Simulation summary

At the r²SCAN level, the indium gallium aluminum nitride InGaAl2N4 [Cm, No. 8] shows a computed minimum direct band gap of 2.165 eV. According to HSE06, the strontium nitride SrN6 [Fddd, No. 70] has a computed minimum direct band gap of 5.007 eV. At the BEEF-vdW level, orthorhombic perovskite lanthanum gallate ([100]–[010] shear strain: +2.4%) shows a computed minimum direct band gap of 3.329 eV. Experimentally, unstrained LaGaO3 (Pnma) has a band gap of 4.4 eV. At the HSE06 level, Cs2NaInI4 [P2/m] shows a computed minimum direct band gap of 3.613 eV. According to PBEsol+SOC, the francium rubidium hydride Fr2RbH3 [I4/mmm, No. 139] has a computed minimum direct band gap of 1.911 eV. According to HSE06, MgTlSbCl6 [P312, No. 149] has a computed minimum direct band gap of 4.022 eV. At the GLLB-SC level, Mg2Cd3SSe4 [Imm2, No. 44] shows a computed minimum direct band gap of 2.668 eV. At the rVV10 level, Hf2PtSe3STe2 [Cm, No. 8] shows a computed minimum direct band gap of 0.420 eV.